DFT results

When the (11-20) surface plane of InGaAs$_{2}$ (indium gallium arsenide) [P3m1, no. 156] (8.4 Å slab) is calculated with r²SCAN+D3(BJ), the valence band maximum below the vacuum level is 5.4 eV.
We ran LDA on S$_{6}$SeSn$_{2}$TaTeV [P3m1, no. 156] and found that its net magnetization is 0.1 μ_B/atom.
We ran r²SCAN on a neutral O vacancy (site 1 of 2) in CoTa2O6 [P42/mnm] (36-atom cell) and found that its average outward displacement of the defect's nearest neighbors is 0.081 Å and its displacement d$_{max}$ of the most displaced host atom is 0.278 Å.
We ran GGA-PBEsol on a neutral Ti-site vacancy ($\mathrm{V_{Ti}}$) (site 1 of 2) in Ba$_{2}$SrTi$_{3}$O$_{9}$ (barium strontium titanium oxide) [Pm, no. 6] (cell size N$_{atoms}$ = 30) (remark: doubtful) and found that its total magnetization of the cell is 4 Bohr magnetons.
We ran PET-OMat-S (machine-learned potential) on Cl substituting for Te in Pb3S2Te [P-3m1] (1 in 4) and found that its energy of substitution is -1.0 eV.
When hexagonal lanthana [P-3m1, no. 164] (+2% biaxial strain in the (0001) plane) is calculated with GGA-PBE, the a is 4.016 Å and the c is 6.033 Å. As measured, unstrained La2O3 (hexagonal, P-3m1) has a = 3.938, c = 6.142 Å.
When a neutral N-site vacancy ($\mathrm{V_{N}}$) in InAlN$_{2}$ (indium aluminum nitride) [I-42d, no. 122] (cell size N$_{atoms}$ = 32) is calculated with GGA-PBEsol, the theoretical largest energy gap near the Fermi level is 1.613 eV and the theoretical energy gap between occupied and unoccupied states is 0.000 eV. Measurements on Al0.5In0.5N (alloy, wurtzite, P63mc) find an optical gap of 2.56 eV (film, sputtered on sapphire, degenerate n-type 10^20-10^21 cm-3, Burstein-Moss shifted).
When the (110) surface of C [Fd-3m] (3.8 Å film, hydrogen-capped) is calculated with HSE06@PBE, the theoretical minimum direct band gap is 3.585 eV. In experiments on bulk C (diamond, Fd-3m), the smallest direct gap is 7.02 eV (single crystal, 295 K, type IIb, optical).
We ran GGA-PBEsol on a (111) film of MgZr3 (about 10 Å thick) and found that its a is 6.249 Å, its average nearest-neighbor distance is 2.999 Å and its separation of the outermost nuclei along the surface normal is 7.927 Å.
When ScGaAl$_{6}$N$_{8}$ (scandium gallium aluminum nitride) [P1, no. 1] is calculated with GGA-PBEsol, the average volume per atom is 11 Å³ per atom.
When Ti [Fm-3m] is calculated with PET-MAD-S 1.6 (machine-learned potential), the average volume per atom is 18 Å³ per atom. Measurements on Ti (P63/mmc) find a volume of 17.64 Å³/atom (diffraction).
We ran GGA-PBEsol on a neutral interstitial H atom ($\mathrm{H_{i}}$) in Ge$_{2}$HfO$_{8}$Zr [I-4, no. 82] (24-atom supercell, referenced to the pure elements) and found that its defect formation enthalpy ΔH$_{f}$ is 2.4 eV.
When the (10-10) surface plane of Sc$_{2}$InN$_{3}$ (scandium indium nitride) [P-3m1, no. 164] (11.2 Å slab) is calculated with r²SCAN (remark: doubtful: it includes the strain energy of another functional's geometry), the surface energy σ is 3.1 J/m2.
When a neutral Al-site vacancy ($\mathrm{V_{Al}}$) (site 1 of 2) in InGa$_{3}$Al$_{2}$N$_{6}$ (indium gallium aluminum nitride) [Cm, no. 8] (cell size N$_{atoms}$ = 36) is calculated with GGA-PBE, the total magnetization of the cell is 3.001 Bohr magnetons and the highest spin moment of any atom is 0.444 Bohr magnetons.
We ran PET-OMat-S+D3(BJ) (machine-learned potential) on a neutral Mg-site vacancy ($\mathrm{V_{Mg}}$) in MgN$_{4}$Si$_{2}$Zn [Pc, no. 7] (32-atom supercell, referenced to the pure elements) and found that its defect formation enthalpy ΔH$_{f}$ is 6.6 eV.
When cesium hexachloropalladate(IV) [Fm-3m, no. 225] is calculated with PBEsol+SOC, the theoretical VBM–CBM gap is 1.4 eV.
We ran GGA-PBE on the (10-10) surface plane of Sc$_{2}$InAl$_{3}$N$_{6}$ (scandium indium aluminum nitride) [P31m, no. 157] (9.8 Å slab) and found that its valence band maximum below the vacuum level is 4.3 eV.
We ran HSE on a N$_{2}$OSiZr(010) slab [Cc, no. 9] (5.7 Å slab) and found that its theoretical VBM–CBM gap is 3.7 eV.
When rhombohedral lanthanum gallate [R-3c, no. 167] is calculated with GGA-PBE, the average volume per atom is 12 Å³ per atom. In the lab, it shows a volume of 11.91 Å³/atom (diffraction).
When a two-dimensional structure of CuSnO$_{2}$ (copper tin oxide) [P4mm, no. 99] (1 ML) is calculated with PBE+D3(BJ), the cleaving energy is 0.4 J/m2.
When Cd$_{2}$Mg$_{3}$Zn$_{5}$Te$_{10}$ (cadmium magnesium zinc telluride) [Pm, no. 6] is calculated with PBE+D3, the effective mass of electrons is 0.11 m0.
We ran LDA on a neutral Ge-on-Si antisite ($\mathrm{Ge_{Si}}$) in Ge$_{3}$N$_{8}$Si$_{3}$ [R3, no. 146] (28-atom supercell, referenced to the pure elements) (remark: doubtful: it includes the strain energy of another functional's geometry) and found that its defect formation enthalpy ΔH$_{f}$ is 2.1 eV.
When RbScO$_{2}$ (rubidium scandium oxide) [P6$_{3}$/mmc, no. 194] (-4.5% biaxial strain in the (0001) plane) is calculated with LDA, the theoretical largest energy gap near the Fermi level is 3.348 eV and the theoretical energy gap between occupied and unoccupied states is 3.348 eV.
We ran MACE-MPA-0+D3(BJ) (machine-learned potential) on a substitutional I atom ($\mathrm{I_{Se}}$) in trigonal selenium (substituted fraction x = 1/27) and found that its energy of substitution is 0.0 eV.